{"formula": "TiHfO4", "sg": "Cmmm, no. 65", "case": "(001) biaxial strain, ε_∥ = +1.6%, ε_⊥ = 0", "xc": "GLLB-SC", "calculated E_g [eV]": 4.15, "expt.": "TiHfO4 (orthorhombic, Pbcn): optical gap 3.42 eV (film, as deposited, indirect allowed transition, XPS Hf:Ti 0.48:0.52, optical absorption)"}
{"formula": "perovskite KNiF3", "sg": "Pm-3m, no. 221", "xc": "GGA-PBE", "remark": "doubtful", "calculated E_g [eV]": 0.00, "expt.": "band gap 6.2 eV (cubic perovskite, approximate value)"}
{"formula": "Mg3Zn4O7", "sg": "R3m, no. 160", "case": "ordered R3m structure with 14% unlike-atom pairs", "xc": "GGA-PBEsol", "calculated E_g [eV]": 0.91}
{"formula": "BaTiO2S", "sg": "P4/mmm, no. 123", "case": "external pressure of 10 GPa", "xc": "LDA", "calculated E_g [eV]": 0.25}
{"formula": "GeSiN2O", "sg": "Cc, no. 9", "case": "(010) biaxial strain, ε_∥ = +3%, ε_⊥ = 0", "xc": "LDA", "calculated E_g [eV]": 3.30}
{"formula": "Li2TaNbO6", "sg": "R3, no. 146", "xc": "HSE06@PBE", "calculated E_g [eV]": 6.00}
{"formula": "Mg2CdZnO4", "sg": "P3m1, no. 156", "case": "external pressure of 6 GPa", "xc": "HSE06+D4", "calculated E_g [eV]": 2.55}
{"formula": "Zn2SeTe", "sg": "R3m, no. 160", "case": "-2% [0001] uniaxial strain", "xc": "PBE0@PBE", "calculated E_g [eV]": 2.16, "expt.": "unstrained ZnSe0.5Te0.5 (alloy, F-43m): band gap 2.12 eV"}
{"formula": "Sb2SeTe2", "case": "sheet, +1% biaxial strain in its plane", "xc": "HSE06@PBE", "calculated E_g [eV]": 1.11}
{"formula": "SiO2", "sg": "P6422", "case": "+1% uniaxial strain along [11-20], other dimensions held", "xc": "AM05", "calculated E_g [eV]": 5.73, "expt.": "unstrained SiO2 (amorphous, fused silica): band gap 9.0 eV (298 K)"}
{"formula": "Ag2CuSn", "sg": "Pmm2, no. 25", "xc": "PW91+SOC", "calculated E_g [eV]": 0.00}
{"formula": "brookite TiO2", "case": "biaxially strained by -4.5% in the (001) plane", "xc": "GFN1-xTB (tight binding)", "calculated E_g [eV]": 2.05, "expt.": "unstrained TiO2 (brookite, Pbca): band gap 3.2 eV"}
{"formula": "YTaO4", "sg": "P-4m2, no. 115", "xc": "GGA-PBE", "calculated E_g [eV]": 2.38, "expt.": "YTaO4 (phase not stated): optical gap 5.0 eV (luminescence excitation spectrum)"}
{"formula": "WNbSb2", "sg": "P-6m2, no. 187", "xc": "GGA-PBE", "calculated E_g [eV]": 0.00}
{"formula": "WMoSe4", "sg": "P-3m1, no. 164", "xc": "TASK", "calculated E_g [eV]": 1.18, "expt.": "Mo0.5W0.5Se2 (monolayer, P63/mmc): optical gap 1.63 eV (monolayer, 12 K, photoluminescence)"}
{"formula": "TaVO5", "sg": "P2_1/m, no. 11", "case": "-3% [100] uniaxial strain", "xc": "r²SCAN", "calculated E_g [eV]": 1.77}
{"formula": "MnAuSb", "sg": "P4/nmm, no. 129", "case": "at the lattice parameters of LiAuSb", "xc": "LDA", "calculated E_g [eV]": 0.00}
{"formula": "Mo4S4SeTe3", "sg": "Pm, no. 6", "xc": "PBE0@PBE", "calculated E_g [eV]": 1.87}
{"formula": "ZrSi", "sg": "Cmmm, no. 65", "case": "at the lattice parameters of TiSi", "xc": "GGA-PBEsol", "calculated E_g [eV]": 0.00, "expt.": "unstrained ZrSi (B27, Pnma): band gap 0 eV (metallic, no gap)"}
{"formula": "θ-Al2O3", "sg": "C2/m", "case": "+2% biaxial strain in the (001) plane", "xc": "HSE06@PBE", "calculated E_g [eV]": 6.02, "expt.": "unstrained Al2O3 (θ, C2/m): band gap 7.4 eV"}
{"formula": "CuSbS2", "sg": "Pnma, no. 62", "xc": "HSE", "calculated E_g [eV]": 1.54, "expt.": "band gap 1.4 eV (powder, diffuse reflectance)"}
{"formula": "InGa2P3", "sg": "R3, no. 146", "xc": "GGA-PBE", "calculated E_g [eV]": 0.80}
{"formula": "SnMgS2", "sg": "I4mm, no. 107", "xc": "HSE06@PBE", "calculated E_g [eV]": 1.71}
{"formula": "TaNbV2O10", "sg": "Pm, no. 6", "case": "biaxially strained by -2.4% in the (100) plane", "xc": "HSE", "calculated E_g [eV]": 3.32}
{"formula": "SrPbZr2O6", "sg": "Pmm2, no. 25", "case": "biaxially strained by +0.8% in the (010) plane", "xc": "GW (G₀W₀@PBEsol)", "calculated E_g [eV]": 4.42}
{"formula": "HfZrO4", "sg": "Pmmn, no. 59", "case": "[100], [001] shear strain component = +6.75%", "xc": "GGA-PBEsol", "calculated E_g [eV]": 4.17}
{"formula": "alpha-MoB2", "case": "biaxially strained by -2% in the (0001) plane", "xc": "r²SCAN", "calculated E_g [eV]": 0.00, "expt.": "unstrained MoB2 (hexagonal, P6/mmm): band gap 0 eV (metallic, no gap)"}
{"formula": "TaNbCo6", "sg": "P4/mmm, no. 123", "case": "biaxially strained by -1.6% in the (001) plane", "xc": "GGA-PBE", "calculated E_g [eV]": 0.00}
{"formula": "InGa3Al2N6", "sg": "P-4m2, no. 115", "case": "biaxially strained by -0.75% in the (110) plane", "xc": "HSE06@PBE", "calculated E_g [eV]": 2.51}
{"formula": "HfSe2", "sg": "P4_2/nmc, no. 137", "case": "external pressure of 0.5 GPa", "xc": "LDA", "calculated E_g [eV]": 0.00, "expt.": "HfSe2 (P-3m1) at ambient pressure: band gap 1.1 eV"}
{"formula": "Na3PAs2Br2", "sg": "Fmm2", "xc": "HSE", "calculated E_g [eV]": 1.23}
{"formula": "MoPtS4", "sg": "P-6m2, no. 187", "case": "at the lattice parameters of MoPtSe4", "xc": "LDA (VWN)", "calculated E_g [eV]": 0.00}